Q: What does hybrid DFT (HSE06) give for triclinic CsBiCuBr6 (P1)?
A: The calculated energy gap is 1.58 eV.

Q: What does r2SCAN+rVV10 give for rhombohedral La2AuTe (R-3m)?
A: The calculated energy gap is 0.00 eV.

Task: estimate the r2SCAN+rVV10 result for monoclinic Y5ZrSb6 (C2/m).
Answer: calculated energy gap 0.00 eV

Task: estimate the hybrid DFT (HSE06) result for orthorhombic CaIn6Sn5 (Immm).
Answer: calculated energy gap 0.00 eV

Q: What does hybrid DFT (HSE06) give for hexagonal MoRu3 (P6_3/mmc)?
A: The calculated energy gap is 0.00 eV.

When AgInMo2O8 (phase not stated) is measured, the optical gap is 2.25 eV (powder, nanostructure, hydrothermal nanosheets, UV-vis diffuse reflectance).
Task: estimate the GW (G0W0 from r2SCAN) result for trigonal silver indium molybdate (P-3m1).
Answer: calculated energy gap 5.65 eV

Q: What does hybrid DFT (HSE06) give for monoclinic C17H14ClN3O4 (C2/c)?
A: The calculated energy gap is 3.75 eV.

Task: estimate the hybrid DFT (HSE06) result for monoclinic Mn2Ti2O7 (C2/m).
Answer: calculated energy gap 1.60 eV

Task: estimate the DFT (r2SCAN) result for Pu(PO4)F (Pnma).
Answer: calculated energy gap 1.29 eV

Q: What does hybrid DFT (HSE06) give for orthorhombic AlGeI (Cmcm)?
A: The calculated energy gap is 0.99 eV.

Q: What does DFT (r2SCAN) give for orthorhombic Cs3ClF6 (Immm)?
A: The calculated energy gap is 2.81 eV.

Task: estimate the DFT (r2SCAN) result for rhombohedral La6RuIrPt2 (R3).
Answer: calculated energy gap 0.00 eV

Q: What does hybrid DFT (HSE06) give for cubic RbK2Bi (Fm-3m)?
A: The calculated energy gap is 0.83 eV.

Q: What does hybrid DFT (HSE06) give for monoclinic Tl2PuTeSe4 (P2/m)?
A: The calculated energy gap is 0.00 eV.

Q: What does hybrid DFT (HSE06) give for orthorhombic Sr7Ge3N2 (Cmmm)?
A: The calculated energy gap is 0.00 eV.

Task: estimate the hybrid DFT (HSE06) result for monoclinic Y6SnSe5 (C2/m).
Answer: calculated energy gap 0.00 eV

Q: What does DFT (r2SCAN) give for orthorhombic La10NiSi5 (Fmm2)?
A: The calculated energy gap is 0.00 eV.

Q: What does DFT (r2SCAN) give for cubic ordered Ba0.5Ca0.5Sn2 (F-43m)?
A: The calculated energy gap is 0.00 eV.

Task: estimate the hybrid DFT (HSE06) result for monoclinic Na2ScPuSe4 (P2/m).
Answer: calculated energy gap 1.57 eV

Task: estimate the hybrid DFT (HSE06) result for WMoSe3S (P-6m2).
Answer: calculated energy gap 1.00 eV

Task: estimate the DFT (r2SCAN) result for orthorhombic V2CoGa (Immm).
Answer: calculated energy gap 0.00 eV

Task: estimate the hybrid DFT (HSE06) result for triclinic C18H18BNO (P-1).
Answer: calculated energy gap 3.58 eV

Task: estimate the hybrid DFT (HSE06) result for monoclinic Tl2MnNp2Se6 (C2/m).
Answer: calculated energy gap 1.59 eV

Q: What does hybrid DFT (HSE06) give for LiMoTcN3 (P21/m)?
A: The calculated energy gap is 0.00 eV.

Q: What does hybrid DFT (HSE06) give for rhombohedral RbNaTlSb (R3m)?
A: The calculated energy gap is 0.94 eV.

In experiments on Ca2Sb2O7 (Imma), the band gap is 4.5 eV (orthorhombic, powder, UV-vis diffuse reflectance).
Task: estimate the GW (G0W0 from r2SCAN) result for weberite-type calcium pyroantimonate.
Answer: calculated energy gap 4.56 eV

Q: What does hybrid DFT (HSE06) give for orthorhombic Ca5Sb4 (Cmce)?
A: The calculated energy gap is 0.30 eV.

Task: estimate the hybrid DFT (HSE06) result for tetragonal C10H6Br4Cl2HgN2 (P-4b2).
Answer: calculated energy gap 4.18 eV

Q: What does DFT (r2SCAN) give for orthorhombic Ti6IrN4 (Cmcm)?
A: The calculated energy gap is 0.00 eV.

Measurements on SrAl4O7 (C2/c) find an optical gap of 5.11 eV (powder, doped with 15% Dy3+, combustion synthesis, UV absorption).
Task: estimate the hybrid DFT (HSE06) result for monoclinic strontium dialuminate (C2/c).
Answer: calculated energy gap 5.55 eV

Task: estimate the hybrid DFT (HSE06) result for triclinic C11H15N3O5 (P-1).
Answer: calculated energy gap 4.35 eV

Q: What does hybrid DFT (HSE06) give for y-yttrium pyrosilicate?
A: The calculated energy gap is 6.39 eV.